DFT results

crystal, space group, system, theory, remark, result, experimental value
AgWO3, Pm-3m, -, PBE, without LO-TO splitting, highest-frequency Γ mode without LO–TO splitting 596 cm^-1, -
TiS2, -, two-dimensional crystal, LDA, -, mean density of states in a window of roughly ±0.2 eV centred on EF 0.184 states/eV per atom, -
Na2Si2Se5, Cmcm, biaxially strained by -0.75% in the (100) plane, PBEsol, -, hole effective mass mh* harmonically averaged over directions 0.838 m_e; E(ε) − E(0) 0.405 meV/atom; average in-plane stress (tensile positive) -0.212 GPa, -
PdTe2, Pa-3, at 2 GPa, PBE, without LO-TO splitting, highest-frequency Γ mode without LO–TO splitting 163 cm^-1, -
SnSSe, P2/m, -, LDA, -, theoretical minimum vertical band gap 0.810 eV, -
WNbS2Se2, -, "two-dimensional crystal, biaxial strain ε∥ = -0.75%", GFN1-xTB (tight binding), doubtful: it relaxed to a cell whose proportions differ from the given one's by over 8%, mean density of states in a window of roughly ±0.2 eV centred on EF 0.361 states/eV per atom; E(ε) − E(0) 0.938 meV/atom; avg. in-plane σ2D (tension > 0) -0.845 N/m, -
B2 RhY, Pm-3m, -, PET-OMAD-S (machine-learned potential), -, volume 19.3 Å^3/atom, volume 19.77 Å³/atom (diffraction)
HgLi4GeO4, C2/m, at 12 GPa, SevenNet-0 (machine-learned potential), -, volume 10.0 Å^3/atom, -
Sn2InCuP4, I-4, -, PBE+rVV10L, doubtful: the gap is so narrow that the bands may be inverted, hole effective mass mh* harmonically averaged over directions 0.067 m_e, -
GaNiPdCu, F-43m, at 10 GPa, CHGNet 0.3.0 (machine-learned potential), -, volume 12.3 Å^3/atom, -
elpasolite LaLiCs2Br6, Fm-3m, -, RPBE, -, E_f -2.06 eV per atom, -
VMoTe4, P-6m2, -, LDA, -, mean density of states in a window of roughly ±0.2 eV centred on EF 0.423 states/eV per atom; spin polarization around the Fermi energy -14.74 %; largest single-site spin moment (m_max) 0.713 μ_B, -